Simulation summary

cubic Cs<sub>3</sub>BiBr<sub>6</sub> (Fm-3m, #225)
functional: PBEsol
average volume per atom: 46.5 A^3/atom

rhombohedral ordered Ga<sub>0.2</sub>Al<sub>0.8</sub>P<sub>0.4</sub>As<sub>0.6</sub> (R3m, #160)
functional: SevenNet-l3i5 (machine-learned potential)
lowest ω<sub>opt</sub>(Γ) (< 0 if imaginary): 48.75 cm-1

orthorhombic SrPd<sub>5</sub>Ge<sub>2</sub> (Immm, #71), under biaxial strain of +1.2% in the (001) plane
functional: PET-OMat-S (machine-learned potential)
average volume per atom: 18.6 A^3/atom

MgB2GeO6 (R-3)
functional: r2SCAN+rVV10
optical transition energy (median): 12.84 eV

FeCo5Ge3 (P63/mcm)
functional: PBEsol+DMFT
maximum PM-phase persistent d-shell moment: 2.276 Bohr magnetons
instantaneous d-shell moment (maximum over sites): 2.543 Bohr magnetons
quasiparticle mass enhancement 1/Z: 2.000

monoclinic ordered Ge<sub>0.125</sub>Si<sub>0.875</sub> (Cm, #8)
functional: LDA
harmonic mean of the directional hole effective masses: 0.198 m_0

hexagonal BaSn<sub>2</sub> (P6/mmm, #191)
functional: r²SCAN
theoretical density: 5.754 g cm⁻³
mean nearest-neighbour (NN) spacing: 3.211 Å
a: 5.045 Å
lattice constant c: 4.906 Å
mean distance d<sub>avg</sub> of the 3 nearest atoms from the Sn site: 2.913 Å

LiLaSe2 (R-3m)
functional: MACE-MPA-0+D3(BJ) (machine-learned potential)
elastic stiffness constant C<sub>44</sub>: 18.89 GPa
Poisson's ratio ν<sub>H</sub> in the Hill approximation: 0.285
v<sub>L</sub> (polycrystal): 3.727 km s⁻¹
aggregate shear-wave velocity V<sub>S</sub>: 2.045 km s⁻¹
θ<sub>D</sub> from elastic constants: 232.7 K

tetragonal TiRu<sub>2</sub>Ni (I-4m2, #119)
functional: SevenNet-0 (machine-learned potential)
average volume per atom: 13.5 A^3/atom

tetragonal Pb<sub>4</sub>Ga<sub>4</sub>GeS<sub>12</sub> (P-42<sub>1</sub>c, #114), under biaxial strain of +1.2% in the (001) plane
functional: GW (G0W0@PBE)
calculated E<sub>gap</sub>: 2.98 eV
measured: unstrained Pb4Ga4GeS12 (tetragonal, P-421c): band gap 2.35 eV (approximate)

cubic K<sub>2</sub>CaPbBr<sub>6</sub> (Fm-3m, #225)
functional: vdW-DF-cx
harmonic mean of the directional hole effective masses: 1.127 m_0

monoclinic BaBiO<sub>3</sub> (C2/m, #12), under biaxial strain of +3% in the (001) plane
functional: r²SCAN
a: 10.97 Å
unit cell dimension b: 6.342 Å
lattice constant c: 6.176 Å
theoretical density: 7.624 g cm⁻³
mean nearest-neighbour (NN) spacing: 2.275 Å
shortest Ba–neighbor distance in the first coordination shell: 2.688 Å
measured: BaBiO3 (monoclinic distorted perovskite, C2/m): a = 6.182, b = 6.136, c = 8.663 Å (ceramic, 300 K, X-ray powder diffraction, on the paper's own axes); unstrained BaBiO3 (orthorhombic): density 7.88 g/cm³